Computed values

- Y8CoNi8Bi7 (F-43m): r²SCAN theoretical density 8.47 g/cc, energy above the lowest-energy combination of other phases 133 meV atom⁻¹, atomisation energy per atom 4.39 eV per atom, Fermi-level density of states 0.00 per eV per atom
- Cu4CdSi2S7 (Cc): HSE06 calculated direct band gap 2.60 eV, calculated SOC-corrected band gap 2.59 eV
- IrOsSb4C6O6F26 (P1): r²SCAN+rVV10 (remark: the magnetic order is undecided) net spin moment 0.0 μB/atom
- Zn8Al15MoO32 (R-3m): r²SCANh mean atomic volume 10 Å³ per atom
- AgMg2InSe4 (Pmn21): r²SCAN+U, scaled to measurement r²SCAN+U emission energy E_em of Mn²⁺ 2.18 eV
- LiRh2As (Fm-3m), (111) surface plane: r²SCAN E_vac − E_F 3.1 eV
- Cs2Ni(NO3)4 (P-1): r²SCAN+rVV10 mean atomic volume 15 Å³ per atom
- Hf2NbC3 (P-3m1): r²SCAN theoretical density 11.17 g/cc, energy above the lowest-energy combination of other phases 0 meV atom⁻¹, atomisation energy per atom 7.95 eV per atom, Fermi-level density of states 0.25 per eV per atom
- Cu2CdSiSe4 (Pmn21): HSE06 calculated direct band gap 1.57 eV, calculated SOC-corrected band gap 1.52 eV
- Zr6NiBi2 (P-62m), (11-21) surface plane, spin polarization neglected: r²SCAN surface energy σ 1.5 J m-2
- Mg2Ga5 (I4/mmm): r²SCAN theoretical density 5.09 g/cc, energy above the lowest-energy combination of other phases -10 meV atom⁻¹, atomisation energy per atom 2.65 eV per atom, Fermi-level density of states 0.23 per eV per atom
- K2AuSb (Cmcm): G0W0@r²SCAN (with r²SCAN's spin-orbit coupling added) calculated smallest direct gap from G0W0 with spin-orbit coupling 1.87 eV, lowest direct bandgap relative to the fundamental bandgap (one-shot GW with spin-orbit interaction) 0.13 eV
- Mg4Se3S (R3m), (11-23) surface plane: r²SCAN surface energy σ 0.7 J m-2
- K2B4O7 (P-1): r²SCAN ΔH_f -2.6 eV per atom [experiment: K2B4O7 (phase not stated): formation enthalpy -3326.3 kJ/mol, or -2.6519 eV/atom (298 K)]
- CuGaSeS (I212121), (102) surface plane: r²SCAN surface energy σ 0.5 J m-2
- V3MoO6 (R3): r²SCAN max. atomic moment 1.49 μ_B, saturation magnetisation μ_0M_s 0.00 T
- β-Nb2N, neutral nitrogen vacancy: r²SCAN net moment change per monovacancy (ΔM_vac) 0.00 μ_B
- Zr31SiN32 (Pm-3m): r²SCAN incompressibility 258 GPa
- DyOsB2 (Pnma): r²SCAN incompressibility 219 GPa
- Hf7Ti(CN2)16 (C2): r²SCANh ΔH_f -0.6 eV per atom
- Sr3Ir (Pnma): optB86b-vdW ΔH_f -0.2 eV per atom
- Hf8C4N (R-3m), (10-17) surface plane: r²SCAN E_vac − E_F 3.2 eV
- orthorhombic NdMnO3: r²SCAN (remark: 4f moments left out) max. atomic moment 3.39 μ_B, saturation magnetisation μ_0M_s 0.79 T, abs(P(E_F)) 100 %, min(E_non-FM) − E_FM 13 meV per magnetic atom [experiment: ordered moment 3.22 μB (for Mn, 1.5 K, neutron powder diffraction)]
- VMnFe4Si2 (R-3m): r²SCAN mean atomic volume 11 Å³ per atom
- Be3As2 (Ia-3): HSE06 calculated E_gap 1.2 eV
- Ca4TeS3 (Pm-3m): r²SCAN theoretical density 3.11 g/cc, energy above the lowest-energy combination of other phases 100 meV atom⁻¹, atomisation energy per atom 4.66 eV per atom
- Na3InCl6 (P-31c): r²SCAN+rVV10 net spin moment 0.0 μB/atom
- Mg28CdZn2SnO32 (I4/mmm): r²SCANh mean atomic volume 10 Å³ per atom
- Mg5CdO6 (C2/m): r²SCAN+rVV10, averaged at 300 K average effective mass of holes 1.29 m_e
- TlCrTe2 (P-3m1): r²SCAN (remark: the magnetic order is undecided) net spin moment 0.0 μB/atom
- LiTmMo2O8 (P2/c), spin polarization neglected: r²SCAN mean atomic volume 12 Å³ per atom
- Sc2Ti2N3 (C2/m), (11-2) surface plane: r²SCAN surface energy σ 1.5 J m-2